DFT results

rVV10 gives Al2 Hf1 N2 [C2/m, monoclinic] a volume of 12 Å³ per atom.
r2SCAN predicts that Ag2 O6 Si1 Te1 [R3, rhombohedral] has a volume of 12 Å³ per atom.
HISS predicts that Al1 Ga3 P2 Sb2 [P3m1, trigonal] has a volume of 24 Å³ per atom.
r2SCAN gives Zr2Ni2Sn [Cmmm] a volume of 18 Å³ per atom. Experimentally, Zr2Ni2Sn (P4/mbm) has a volume of 17.05 Å³/atom (diffraction).
BEEF-vdW gives Nb3 Ni2 Ta1 [Fmm2, orthorhombic] a volume of 16 Å³ per atom.
PBEsol predicts that Al1 N3 Sc2 [C2/m, monoclinic] has a volume of 10 Å³ per atom.
SevenNet-l3i5 (machine-learned potential) gives Mo1 Ru1 Ta1 W1 [P4mm, tetragonal] a volume of 16 Å³ per atom.
PBEsol gives Ag1 Al1 O2 [I-42d, tetragonal] a volume of 13 Å³ per atom. When Ag1 Al1 O2 (P63/mmc) is measured, the volume is 11.09 Å³/atom (diffraction).